Simulation summary

Cu1 S7 Si1 Y3 [P63, No. 173]; r2SCANh; cell volume per atom 20 A^3/atom
Ag1 Cu1 Si1 Te4 Zn1 [I-4, No. 82]; r2SCAN+rVV10; cell volume per atom 28 A^3/atom
Bi16 La1 O48 Sr7 [P-31m, No. 162]; HSE06 hybrid DFT; cell volume per atom 16 A^3/atom
Bi1 O2 [C2/c, No. 15]; optB86b-vdW; cell volume per atom 14 A^3/atom; vs measured: volume = 13.98 Å³/atom (diffraction)
Dy2MgTiO6 [P21/c]; r2SCAN meta-GGA; cell volume per atom 11 A^3/atom
Ir1 Mg1 Ni1 [Imma, No. 74]; r2SCAN meta-GGA; cell volume per atom 14 A^3/atom
Ge1 Sc1 [Cmcm, No. 63]; DFT (PBEsol); cell volume per atom 19 A^3/atom
Fe4 Zn5 [I4/mmm, No. 139]; r2SCAN meta-GGA; cell volume per atom 13 A^3/atom
CsSmO2 [P63/mmc]; r2SCAN meta-GGA; cell volume per atom 20 A^3/atom; vs measured: volume = 19.49 Å³/atom (diffraction)
Co4 Si7 Ta4 [I4/mmm, No. 139]; r2SCAN meta-GGA; cell volume per atom 13 A^3/atom
BaHfN2 [P4/nmm]; r2SCAN+rVV10; cell volume per atom 18 A^3/atom
SnGeF6 [Fm-3m]; r2SCAN0; cell volume per atom 18 A^3/atom
Au1 In1 Zr1 [F-43m, No. 216]; r2SCAN+rVV10; cell volume per atom 22 A^3/atom
Ti5Sn [Cmcm]; r2SCAN meta-GGA; cell volume per atom 18 A^3/atom
Hf1 N3 Sc2 [C2/m, No. 12]; r2SCAN meta-GGA; cell volume per atom 11 A^3/atom
N5 Ti6 [C2/m, No. 12]; r2SCAN meta-GGA; cell volume per atom 10 A^3/atom
Ag2 Cd1 Se2 Si1 Te2 [C2, No. 5]; r2SCAN+rVV10; cell volume per atom 28 A^3/atom
In1 Ir1 Zn1 [Pmmm, No. 47]; r2SCAN meta-GGA; cell volume per atom 19 A^3/atom
P3 Sm1 Zn3 [P63/mmc, No. 194]; r2SCAN meta-GGA; cell volume per atom 20 A^3/atom
SrCa3Ti4O12 [Pm]; r2SCAN meta-GGA; cell volume per atom 11 A^3/atom
CoSb16Si15Te48 [R3]; r2SCAN+rVV10; cell volume per atom 32 A^3/atom
La1 Sc2 Se4 [Cmcm, No. 63]; r2SCAN meta-GGA; cell volume per atom 24 A^3/atom
Ra3Ga5 [P63/mmc]; r2SCAN meta-GGA; cell volume per atom 30 A^3/atom
Ge1 O6 Ta2 [C2/c, No. 15]; HSE06 hybrid DFT; cell volume per atom 13 A^3/atom
AlB2-type ZrB2 [P6/mmm], no spin; r2SCAN meta-GGA; cell volume per atom 10 A^3/atom; vs measured: ZrB2 (P6/mmm): volume = 10.18 Å³/atom (diffraction)
CaCdTi2O6 [R3]; r2SCAN meta-GGA; cell volume per atom 12 A^3/atom
Ca6 Mo1 O8 [Fm-3m, No. 225]; r2SCAN meta-GGA; cell volume per atom 14 A^3/atom
Ag16Hg7AuGe8O32 [P1]; r2SCAN meta-GGA; cell volume per atom 15 A^3/atom
Cu4 Te3 Tl1 [Pmmm, No. 47], no spin; r2SCAN meta-GGA; cell volume per atom 28 A^3/atom
HfSn2O6 [Pnnm]; DFT (PBEsol); cell volume per atom 12 A^3/atom
Ge1 Ir1 Nb1 [Pnma, No. 62]; DFT-LDA; cell volume per atom 15 A^3/atom; vs measured: volume = 15.52 Å³/atom (diffraction)
In1 Nd2 Te1 [Fm-3m, No. 225]; r2SCAN meta-GGA; cell volume per atom 30 A^3/atom